DFT results

Q: What does mBJ give for beta-Si₃N₄ (P6₃/m) (+1% (101̄0) biaxial strain)?
A: The hole effective mass m_h* harmonically averaged over directions is 1.186 m₀.

Q: What does PBEsol give for cubic perovskite BaSnO₃ (uniaxial [110] strain of +0.75%)?
A: The strain energy is 0.541 meV/atom and the uniaxial stress (+ tensile, − compressive) is 1.789 GPa.

Q: What does r2SCAN give for rhombohedral AlF₃ (cell parameters taken from GaF₃)?
A: The bulk modulus B is 29 GPa.
Experimentally, unstrained AlF3 (R-3c) has a bulk modulus of 53.06 GPa (powder, 295 K, diamond-anvil X-ray diffraction).

Task: estimate the r2SCAN+D3(BJ) result for tetragonal BaTiO₃ (P4mm) (+0.8% (100) biaxial strain) (remark: without LO-TO splitting).
Answer: highest phonon wavenumber at q = 0 (without LO–TO splitting) 550 cm-1
In experiments on unstrained BaTiO3 (P4mm), the highest zone-centre phonon is 519 cm⁻¹ (polycrystal, Raman).

Task: estimate the Stillinger-Weber (force field) result for Zn₂SeS (P4̄m2).
Answer: average volume per atom 21.5 Å3/atom

Task: estimate the PBE+D3(BJ) result for Hf₄S₇Se (Pm) (remark: doubtful).
Answer: m_e* 0.52 m₀

Q: What does SevenNet-0+D3(BJ) (machine-learned potential) give for SrBaHf2O6 (P4/mmm)?
A: The average volume per atom is 14.3 Å3/atom.

Q: What does CHGNet 0.3.0 (machine-learned potential) give for a sheet of Hf2SSe3 (+6% biaxial strain in its plane)?
A: The lowest optical-branch frequency at the BZ center (negative for an imaginary mode) is 24.61 cm-1.

Q: What does r2SCAN give for H₂HgSnO₄ (Pmc2₁) (-1% (001) biaxial strain)?
A: The strain energy is 1.341 meV/atom and the half-trace of the in-plane stress tensor (compression negative) is -1.641 GPa.

Task: estimate the PBEsol result for Sn₂Ge₃Si₃ (P3m1) (remark: doubtful: it includes the strain energy of another functional's geometry).
Answer: enthalpy of formation 0.10 eV per atom

Task: estimate the r2SCAN result for ZrSi (Fm3̄m).
Answer: mass density 5.024 g cm⁻³, ⟨d_NN⟩ 2.702 Å, lattice constant a 5.403 Å and min. NN distance for Zr 2.702 Å
Experiment gives ZrSi (phase not stated) a density of 5.65 g/cm³ (X-ray).

Task: estimate the PBE result for SnTiS4 (P3m1).
Answer: hole effective mass m_h* harmonically averaged over directions 0.236 m₀

Task: estimate the PBEsol result for LaZn₂GaAs (P4/nmm).
Answer: average volume per atom 19.5 Å3/atom

Task: estimate the MACE-MPA-0 (machine-learned potential) result for In₂NAs (R3m) (uniaxial [0001] strain of +1%).
Answer: average volume per atom 22.4 Å3/atom

Task: estimate the PBE+U result for Gd₂Pd₃Si₅ (Ibam).
Answer: enthalpy of formation -0.80 eV per atom

Q: What does mBJ give for O3-NaScO₂?
A: The calculated direct band gap is 6.157 eV.